DFT results

LaYV$_{2}$O$_{6}$ [#164], spins alternating (0001) planes | GGA-PBEsol | mass density: 5.456 g/cm³ | mean nearest-neighbour (NN) spacing: 2.031 Å
4H-SiC [P63mc], +2.4% biaxial strain in the (0001) plane | GW (G0W0 from PBE) | computed minimum direct energy gap: 4.203 eV [experiment: unstrained SiC (cubic, F-43m): smallest direct gap 6.0 eV (300 K)]
Zr$_{2}$InS$_{3}$ [#164] | PET-OMat-S (machine-learned potential) | volume: 22.3 Å³ per atom
TaMnCoAl [#216], -0.75% uniaxial strain along [110] | MACE-MPA-0 (machine-learned potential) | volume: 13.1 Å³ per atom
wurtzite BN | PBE0 | computed minimum direct energy gap: 10.65 eV [experiment: BN (hexagonal (h-BN), P63/mmc): smallest direct gap 6.45 eV (film, doped, 300 K, photocurrent excitation spectroscopy)]
ordered Sc$_{0.4}$In$_{0.4}$Ga$_{0.2}$N [#160] | TPSS (remark: doubtful: it includes the strain energy of another functional's geometry) | formation energy per atom: -0.68 eV/atom
BaSrPtO$_{4}$ [#107] | GGA-PBE | volume: 15.3 Å³ per atom
In$_{4}$GaAlSb$_{6}$ [#156] | GGA-PBEsol | volume: 32.7 Å³ per atom
CrCl$_{3}$, two-dimensional structure, +1.5% biaxial strain in its plane | SevenNet-l3i5 (machine-learned potential) | energy difference ΔE with respect to the unstrained lattice: 2.750 meV/atom | average in-plane stress (tensile positive): 0.728 N/m
Li$_{2}$IrMoO$_{6}$ [#148] | PET-OMat-S (machine-learned potential) | G$_{VRH}$: 90.01 GPa | Hill Young's modulus E$_{H}$: 225.9 GPa | elastic stiffness c11: 266.4 GPa | elastic stiffness c12: 73.09 GPa | elastic stiffness c13: 114.7 GPa | elastic stiffness c33: 246.8 GPa
SnCdTe$_{2}$ [#160], +4.5% shear strain between [1-100] and [11-20] | optB88-vdW | energy difference ΔE with respect to the unstrained lattice: 2.656 meV/atom | shearing stress: 0.502 GPa
ordered Hf$_{0.75}$Ti$_{0.25}$O$_{2}$ [#71], +1.5% uniaxial strain along [100] | PET-OMat-S (machine-learned potential) | energy difference ΔE with respect to the unstrained lattice: 3.152 meV/atom | uniaxial normal stress (compression negative): 5.453 GPa
Ta2NbW2C5 [R-3m], at 7.5 GPa | GGA-PBEsol | volume: 10.5 Å³ per atom
HfS$_{2}$, two-dimensional structure | HSEsol | computed minimum direct energy gap: 2.931 eV
ordered ScIn$_{0.5}$Ga$_{0.5}$S$_{3}$ [#8], -2% biaxial strain in the (001) plane | PET-OMat-S (machine-learned potential) | volume: 21.9 Å³ per atom
AlB$_{3}$N$_{4}$ [#44], at 3 GPa | LDA (remark: doubtful) | hole eff. mass (directional harmonic avg.): 1.078 mₑ
In2PSb [R3m], +1.2% uniaxial strain along [1-100] | SevenNet-l3i5 (machine-learned potential) | energy difference ΔE with respect to the unstrained lattice: 0.713 meV/atom | uniaxial normal stress (compression negative): 0.600 GPa
In$_{3}$Ga$_{2}$AlN$_{6}$ [#8], +0.5% uniaxial strain along [001] | GFN1-xTB (tight binding) | energy difference ΔE with respect to the unstrained lattice: 0.097 meV/atom | uniaxial normal stress (compression negative): 0.435 GPa
BaHfSi₃O₉ [P-6c2, hexagonal] | MACE-MPA-0 (machine-learned potential) | formation energy per atom: -3.24 eV/atom
MgGeO3 [C2/m], +1% biaxial strain in the (001) plane | GGA-PBEsol | electron band mass: 0.34 mₑ
TiMoS$_{4}$ [#187], at 2 GPa | PBE+D3(BJ) | volume: 17.1 Å³ per atom
Na3OCl [Pm-3m], +1% biaxial strain in the (111) plane | GGA-PBEsol | volume: 18.2 Å³ per atom [experiment: unstrained Na3OCl (Pm-3m): volume 18.18 Å³/atom (diffraction)]
NbWO5 [Pmmm] | GGA-PBEsol (remark: doubtful) | mean bond length between the Nb site and its 5 nearest neighbours: 1.942 Å
ordered AlP$_{0.5}$Sb$_{0.5}$ [#160], -1.5% biaxial strain in the (10-10) plane | GLLB-SC | computed minimum direct energy gap: 1.125 eV
ordered Cd$_{0.5}$Zn$_{0.5}$F$_{2}$, two-dimensional structure | GLLB-SC | computed band gap: 7.55 eV
Fe$_{5}$B$_{2}$Si [#140], +1.5% uniaxial strain along [001] | PET-OMat-S (machine-learned potential) | volume: 9.8 Å³ per atom
Ga$_{2}$Al$_{2}$PN$_{3}$ [#25] | GGA-PBE | formation energy per atom: -0.66 eV/atom
ordered Si$_{0.5}$Ge$_{0.5}$ [#194] | MS2 | near-Fermi-level density of states (DOS, window half-width ≈ 0.2 eV): 0.358 states/eV per atom | Fermi velocity averaged over the Fermi surface: 11.27 10⁵ m/s
FePd [#194] | EAM (force field) | lowest zone-centre optic mode frequency (negative when imaginary): 57.30 cm^-1
Co$_{5}$Pd$_{2}$SiGe$_{3}$ [#187], at 6 GPa | GGA-PBE | near-Fermi-level density of states (DOS, window half-width ≈ 0.4 eV): 0.829 states/eV per atom | spin polarization P close to the Fermi level: -30.34 % | maximum site-projected spin moment: 1.070 Bohr magnetons
ordered Sn$_{0.5}$Si$_{0.5}$S$_{2}$ [#82], on the lattice of SnGeS4 | PBE0@PBE | computed band gap: 3.97 eV
Na$_{2}$O [#224] | GGA-PBE | elastic stiffness c11: 25.41 GPa | elastic stiffness c12: 29.17 GPa | elastic stiffness c44: 15.07 GPa